When Au2S4W in P-42m (-1.5% strain applied along the [110] axis) is calculated with PET-OMat-S+D3(BJ) (machine-learned potential), the volume per atom is 24.2 Å^3/atom.

We ran DFT-PBEsol on PbCaZrTiO6 in F-43m and found that its electron effective mass m* is 0.63 m0.

We ran DFT (LDA) on AlLa2O6Sc in C2/m and found that its volume per atom is 11.6 Å^3/atom.

We ran rSCAN on GeRuSc in P-62m and found that its volume per atom is 16.1 Å^3/atom.

When Fe4Pt in I4/mmm is calculated with DFT-PBEsol, the near-Fermi-level density of states (DOS, window half-width ≈ 0.2 eV) is 1.076 states/eV per atom, the spin polarisation in the vicinity of the Fermi level is -44.49 % and the largest single-site spin moment (m_max) is 2.742 Bohr magnetons.

We ran DFT (LDA) on Nb2O5 (diniobium pentoxide) in Pbam and found that its harmonic average of the effective mass of holes over crystal directions is 3.992 m0.

When cubic barium ruthenium trioxide (at p = 4 GPa) is calculated with DFT (r2SCAN) (remark: doubtful), the shear modulus (VRH average) is 109.3 GPa, the Hill Young's modulus E_H is 275.6 GPa, the elastic modulus C11 is 364.7 GPa, the elastic modulus C12 is 105.4 GPa, the elastic modulus C44 is 97.57 GPa and the ν_H is 0.261.

Measurements on HfSiO4 (I41/amd) find a volume of 10.73 Å³/atom (diffraction). When HfSiO4 (hafnium(IV) silicate) in P21 is calculated with DFT-PBE, the volume per atom is 23.1 Å^3/atom.

In the lab, unstrained LaInO3 (Pnma) shows a volume of 13.97 Å³/atom (295 K, diffraction). When orthorhombic lanthanum indium oxide ((001) in-plane biaxial strain of +2%) is calculated with PET-MAD-S 1.6 (machine-learned potential), the volume per atom is 14.3 Å^3/atom.

We ran hybrid DFT (HSE06) on MgCoO2 in Cm (remark: not the ground state) and found that its largest single-site spin moment (m_max) is 2.520 Bohr magnetons.

In the lab, AgGaS2 (I-42d) shows a volume of 21.15 Å³/atom (diffraction). We ran PET-OMAD-S (machine-learned potential) on tetragonal silver gallium disulfide (initial space group Cc) and found that its volume per atom is 21.0 Å^3/atom.

When HfTe2 in P-3m1 is calculated with PBE+D3(BJ), the volume per atom is 28.6 Å^3/atom.

When HfO6SiSr2 in Fm-3m is calculated with DFT (r2SCAN), the calculated direct band gap is 4.914 eV.

We ran MACE-MPA-0 (machine-learned potential) on InCu3S3 in R-3 and found that its incompressibility is 55 GPa.

We ran DFT-PBE on Rb2S3 (dirubidium trisulfide) in Cmc21 and found that its electron effective mass m* is 0.62 m0.

We ran DFT (LDA) on AlCrN2W2 in P4mm ((001) in-plane biaxial strain of -1.5%) and found that its near-Fermi-level density of states (DOS, window half-width ≈ 0.2 eV) is 0.551 states/eV per atom.

We ran PBE+D3(BJ) on Bi2S3 (bismuth sulphide) in Pnma (-2% strain applied along the [010] axis) and found that its longest center-to-vertex distance in the Bi coordination polyhedron is 3.246 Å and its average lateral strain is 0.690 %.

We ran r2SCAN+D3(BJ) on Mo2NbSe8W in Pmm2 ((010) in-plane biaxial strain of -1.5%) and found that its a is 3.292 Å, its b-axis length is 12.98 Å, its lattice constant c is 5.705 Å, its calculated density is 7.498 g/cm³, its average nearest-neighbor distance ⟨d_NN⟩ is 2.526 Å and its distance from molybdenum to the closest atom in its first coordination shell is 2.522 Å.

When AlCoNbRu in P4mm (-2.4% biaxial (001) strain at constant perpendicular cell length) is calculated with SevenNet-0 (machine-learned potential) (remark: doubtful: it relaxed to a cell whose proportions differ from the given one's by over 8%; without LO-TO splitting), the top zone-centre optical mode is 360 cm-1.

As measured, PtIn2 (Fm-3m) has a volume of 21.37 Å³/atom (diffraction). When PtIn2 in Fm-3m is calculated with DFT-PBEsol, the volume per atom is 21.4 Å^3/atom.

When Zn4GeSiO8 in I-4 is calculated with rigid-ion Morse (force field) (remark: without LO-TO splitting), the top zone-centre optical mode is 897 cm-1.

When CCdGeO in P3m1 (cell parameters taken from SnGeCO) is calculated with DFT (r2SCAN), the average nearest-neighbor distance ⟨d_NN⟩ is 2.045 Å and the average Cd-site bond length (4 nearest neighbors) is 2.231 Å.

As measured, unstrained AlCl3 (C2/m) has a refractive index of 1.56 (at 589 nm). When AlCl3 (aluminium trichloride) in C2/m ((001) in-plane biaxial strain of -2.4%) is calculated with PBE+D3(BJ), the frequency of the lowest Γ-point optical mode (negative values denote imaginary frequencies) is 118.9 cm-1, the ⟨ε_∞⟩ is 3.165 and the direction-averaged n(0) is 1.779.

When T2-Al2C2Mg is calculated with hybrid DFT (HSE06), the calculated direct band gap is 3.949 eV.

We ran DFT-PBE on TlMnF3 in Pm-3m (+0.75% uniaxial strain along [001]) and found that its net magnetic moment μ is 0.00 μB/atom.

We ran SevenNet-l3i5 (machine-learned potential) on BaO6SnSrZr in I-4 and found that its E_form is -2.73 eV/atom.

When Hf2N4TaZr in R-3m is calculated with PET-OMAD-S (machine-learned potential) (remark: without LO-TO splitting), the top zone-centre optical mode is 574 cm-1.

We ran DFT (r2SCAN) on OTe2Y2 in P-6m2 (-2% strain applied along the [0001] axis) and found that its a is 4.014 Å, its lattice constant c is 9.813 Å, its calculated density is 5.445 g/cm³, its average nearest-neighbor distance ⟨d_NN⟩ is 2.723 Å, its distance from tellurium to the closest atom in its first coordination shell is 2.994 Å and its longest center-to-vertex distance in the Te coordination polyhedron is 3.011 Å.

We ran rev-vdW-DF2 on α-Ta5Si3 in I4/mcm and found that its near-Fermi-level density of states (DOS, window half-width ≈ 0.4 eV) is 0.374 states/eV per atom.

We ran SevenNet-l3i5 (machine-learned potential) on As3In8P5 in Pm and found that its incompressibility is 53 GPa.

When ZnIn2S2Se2 in Cmm2 is calculated with DFT (LDA), the calculated density is 5.085 g/cm³, the average nearest-neighbor distance ⟨d_NN⟩ is 2.393 Å, the a is 7.798 Å, the b-axis length is 8.013 Å, the lattice constant c is 5.404 Å and the average In-site bond length (4 nearest neighbors) is 2.520 Å.

We ran DFT (r2SCAN) on Pd2InAs in Pmn21 and found that its volume per atom is 17.9 Å^3/atom.